Calculated properties

We ran DFT (PBEsol) on CdHg<sub>5</sub>S<sub>3</sub>Se<sub>3</sub> (P3m1) and found that its formation energy per atom is -0.24 eV per atom. When vanadium disilicide (VSi<sub>2</sub>) (I4/mmm) is calculated with r²SCAN+SOC, the electronic DOS in a window of about ±0.2 eV centered on the Fermi energy is 0.378 states/eV per atom and the E − E(P6422) is 74.13 meV atom⁻¹. When ZnPd<sub>2</sub>CoSc<sub>4</sub> (R-3m) is calculated with r2SCAN meta-GGA, the compression modulus is 110 GPa. When Cu<sub>4</sub>Ni (I4/mmm) is calculated with r2SCAN meta-GGA, the a-axis length is 2.514 Å, the c-axis length is 17.76 Å, the mass density is 9.255 g/cm^3 and the mean nearest-neighbour distance is 2.496 Å. We ran r²SCAN-L on Ni<sub>3</sub>CoGe<sub>2</sub> (P4mm) (under biaxial strain of +2.4% in the (001) plane) and found that its computed band gap is 0.00 eV. We ran DFT (PBEsol) on In<sub>2</sub>Co (Fddd) (P = 7.5 GPa) and found that its volume per atom is 16.6 Å³ per atom. In the lab, In2Co (Fddd) at ambient pressure shows a volume of 18.46 Å³/atom (diffraction). We ran DFT (PBEsol) on calcium hexafluorotitanate (CaTiF<sub>6</sub>) (Fm-3m) (under biaxial strain of +1% in the (001) plane) and found that its volume per atom is 17.7 Å³ per atom. When unstrained CaTiF6 (R-3m) is measured, the volume is 16.99 Å³/atom (diffraction). When ScCa<sub>3</sub>NSb<sub>2</sub> (Immm) (+0.5% [010] uniaxial strain) is calculated with HSE06 hybrid DFT, the a-axis length is 4.492 Å, the lattice constant b is 4.741 Å, the c-axis length is 16.01 Å, the mass density is 4.116 g/cm^3, the mean nearest-neighbour distance is 2.613 Å and the smallest first-neighbour distance of calcium is 2.370 Å.